DFT results

At the DD-RSH-CAM level, stannite-type CdCu2SiTe4 shows a calculated maximum gap around the Fermi energy of 1.373 eV and a calculated energy separation between the highest filled and lowest empty states of 1.373 eV. At the HSE06 level, a neutral O vacancy (V_O) in CsGeO6I [#149] (periodic cell with 27 atoms) shows a calculated maximum gap around the Fermi energy of 3.751 eV and a calculated energy separation between the highest filled and lowest empty states of 3.751 eV. According to N12-SX, a two-dimensional (2D) nanosheet of SnMnS4 has a calculated maximum gap around the Fermi energy of 1.015 eV, a calculated energy separation between the highest filled and lowest empty states of 1.015 eV and a largest on-site spin moment of 2.958 μB. According to r²SCAN+SOC, BiTl2ScS4 [#10] has a calculated maximum gap around the Fermi energy of 0.481 eV and a calculated energy separation between the highest filled and lowest empty states of 0.481 eV. At the HISS level, a Ca-for-Zn substitution (Ca_Zn) (site 2 of 2) in Ta2Zn3O8 [#15] (1 out of 6) shows a calculated maximum gap around the Fermi energy of 6.252 eV and a calculated energy separation between the highest filled and lowest empty states of 6.252 eV. In experiments on undoped Ta2Zn3O8 (C2/c), the band gap is 4.5 eV (powder, UV-Vis diffuse reflectance). At the r²SCAN+rVV10 level, ordered In0.625Al0.375As [#8] shows a calculated maximum gap around the Fermi energy of 0.811 eV and a calculated energy separation between the highest filled and lowest empty states of 0.811 eV. At the PBEsol level, a Sb-for-S substitution (Sb_S) (next to 2 Ac, 1 La and 3 Rb) in LaAcRb2S4 [#10] (1 out of 16) shows a calculated maximum gap around the Fermi energy of 1.402 eV and a calculated energy separation between the highest filled and lowest empty states of 0.072 eV. According to HISS, neutral Mo on the Li site (Mo_Li) (site 1 of 2) in MoLiS2 [#2] (periodic cell with 32 atoms) (remark: doubtful: the cells may be in different spin or electronic states, so their differences needn't come from the stated change) has a calculated maximum gap around the Fermi energy of 1.168 eV, a calculated energy separation between the highest filled and lowest empty states of 1.168 eV and a largest on-site spin moment of 1.374 μB. At the TASK level, a neutral O interstitial (O_i) in LuLi3Br6 [#5] (periodic cell with 50 atoms) shows a calculated maximum gap around the Fermi energy of 3.653 eV and a calculated energy separation between the highest filled and lowest empty states of 3.653 eV. According to PBEsol, a Cr-for-Al substitution (Cr_Al) in zinc blende aluminum nitride (1 out of 27) (remark: doubtful) has a calculated maximum gap around the Fermi energy of 1.584 eV. As measured, undoped AlN (zinc blende, F-43m) has a band gap of 5.34 eV (indirect). According to HSE06, a neutral Zn vacancy (site 2 of 3) in Zn6S5Se [P31m] (36-atom cell) has a calculated maximum gap around the Fermi energy of 2.617 eV, a calculated energy separation between the highest filled and lowest empty states of 0.000 eV, a net magnetic moment of the simulation cell (spin only) of 1.999 μB and a largest on-site spin moment of 0.410 μB. According to HSE06, AlIn2Sc3N6 [#38] has a calculated maximum gap around the Fermi energy of 1.934 eV and a calculated energy separation between the highest filled and lowest empty states of 1.934 eV. At the evGW0@r²SCAN level, cotunnite hafnia [#62] shows a calculated maximum gap around the Fermi energy of 4.990 eV and a calculated energy separation between the highest filled and lowest empty states of 4.990 eV. Measurements on HfO2 (phase not stated) find a band gap of 5.5 eV (bulk). At the vdW-DF2 level, Na2ZrGe2SO6 [P-1] (middle pair) shows a calculated maximum gap around the Fermi energy of 2.982 eV and a calculated energy separation between the highest filled and lowest empty states of 2.982 eV. According to HSE06+D3(BJ), a Ca-for-Bi substitution (Ca_Bi) (site 2 of 2) in Bi2SrO4 [#12] (1 out of 8) has a calculated maximum gap around the Fermi energy of 1.959 eV, a calculated energy separation between the highest filled and lowest empty states of 1.302 eV, a net magnetic moment of the simulation cell (spin only) of 1 μB and a largest on-site spin moment of 0.355 μB. At the DD-RSH-CAM level, a S-for-O substitution (S_O) (site 2 of 3) in Hf3Sr2O8 [#12] (1 out of 16) shows a calculated maximum gap around the Fermi energy of 6.459 eV and a calculated energy separation between the highest filled and lowest empty states of 6.459 eV. According to sX-LDA, Pd substituting for Si (site 2 of 2) in SiSe2 [P21/c] (1 in 8) (remark: doubtful: the moment doesn't fit the electron count, so bands are partly filled on this k-mesh) has a calculated maximum gap around the Fermi energy of 0.238 eV, a calculated energy separation between the highest filled and lowest empty states of 0.000 eV, a net magnetic moment of the simulation cell (spin only) of 0.995 μB and a largest on-site spin moment of 0.307 μB. Experiment gives undoped SiSe2 (phase not stated) a band gap of 2.4 eV. According to HSE06, a Zn-for-Si substitution (Zn_Si) in pyrite-type SiN2 (1 out of 16) has a calculated maximum gap around the Fermi energy of 5.134 eV, a calculated energy separation between the highest filled and lowest empty states of 0.788 eV, a net magnetic moment of the simulation cell (spin only) of 2 μB and a largest on-site spin moment of 0.192 μB. At the HSE06 level, a neutral P vacancy (V_P) (next to 2 Al and 2 In) in Al3GaIn2P6 [#5] (periodic cell with 36 atoms) (remark: doubtful: the moment doesn't fit the electron count, so bands are partly filled on this k-mesh) shows a calculated maximum gap around the Fermi energy of 0.985 eV, a calculated energy separation between the highest filled and lowest empty states of 0.000 eV, a net magnetic moment of the simulation cell (spin only) of 0.750 μB and a largest on-site spin moment of 0.082 μB. According to HSE06, a Rh-for-In substitution (Rh_In) in w-indium(III) nitride (1 out of 18) (remark: doubtful) has a calculated maximum gap around the Fermi energy of 0.529 eV. As measured, undoped InN (P63mc) has a band gap of 0.7 eV (approximate). At the HSE06 level, a P-for-Se substitution (P_Se) in HgCd2SeTe2 [#36] (1 out of 6) shows a calculated maximum gap around the Fermi energy of 0.944 eV and a calculated energy separation between the highest filled and lowest empty states of 0.000 eV. At the LAK level, Sc substituting for Nb in Li3NbO4 [I-43m] (1 in 4) shows a calculated maximum gap around the Fermi energy of 3.866 eV and a calculated energy separation between the highest filled and lowest empty states of 0.346 eV. At the vdW-DF-cx level, GaIn2Se2S [#156] shows a calculated maximum gap around the Fermi energy of 0.607 eV and a calculated energy separation between the highest filled and lowest empty states of 0.607 eV. According to DD-RSH-CAM, Pb7S5Se2 [#139] has a calculated maximum gap around the Fermi energy of 0.579 eV and a calculated energy separation between the highest filled and lowest empty states of 0.579 eV. According to N12-SX, a Mn-for-Te substitution (Mn_Te) in β-gallium(II) telluride (1 out of 16) has a calculated maximum gap around the Fermi energy of 0.535 eV, a calculated energy separation between the highest filled and lowest empty states of 0.535 eV, a net magnetic moment of the simulation cell (spin only) of 3 μB and a largest on-site spin moment of 3.732 μB. Experiment gives GaTe (P63/mmc) a smallest direct gap of 1.45 eV (film, optical transmission). At the HSE06 level, IrNiSr3O6 [#167] shows a calculated maximum gap around the Fermi energy of 1.430 eV, a calculated energy separation between the highest filled and lowest empty states of 1.410 eV and a largest on-site spin moment of 1.736 μB. When it is measured, the ordered moment is 1.5 μB (rhombohedral chain structure (K4CdCl6-type), for Ni, 2 K, neutron powder diffraction). At the HSE06 level, defect chalcopyrite zinc gallium selenide shows a calculated maximum gap around the Fermi energy of 2.489 eV and a calculated energy separation between the highest filled and lowest empty states of 2.489 eV. Measurements on it find a band gap of 2.47 eV (powder, 295 K, diffuse reflectance). According to SOGGA11-X, a N-for-O substitution (N_O) (next to 1 Ga and 1 Si) in CTGS (Ca3Ga3Si2TaO14) (1 out of 28) (remark: doubtful) has a calculated maximum gap around the Fermi energy of 5.183 eV. According to r²SCAN+D3(BJ), an Au-for-Zn substitution (Au_Zn) (site 2 of 2) in Zn2CdS3 [#186] (1 out of 16) (remark: doubtful: the moment doesn't fit the electron count, so bands are partly filled on this k-mesh) has a calculated maximum gap around the Fermi energy of 1.622 eV and a calculated energy separation between the highest filled and lowest empty states of 0.000 eV. At the r2SCAN level, a B-for-Si substitution (B_Si) (site 1 of 2) in ZnMgSiO4 [#8] (1 out of 4) shows a calculated maximum gap around the Fermi energy of 3.089 eV and a calculated energy separation between the highest filled and lowest empty states of 0.000 eV. At the GW (G₀W₀@r²SCAN) level, FeLaBa2O6 [#225] shows a calculated maximum gap around the Fermi energy of 1.756 eV and a calculated energy separation between the highest filled and lowest empty states of 1.756 eV. According to HSE06, a Br-for-O substitution (Br_O) (site 3 of 3) in thortveitite-type scandium disilicate (1 out of 21) has a calculated maximum gap around the Fermi energy of 4.828 eV, a calculated energy separation between the highest filled and lowest empty states of 1.196 eV, a net magnetic moment of the simulation cell (spin only) of 1 μB and a largest on-site spin moment of 0.312 μB.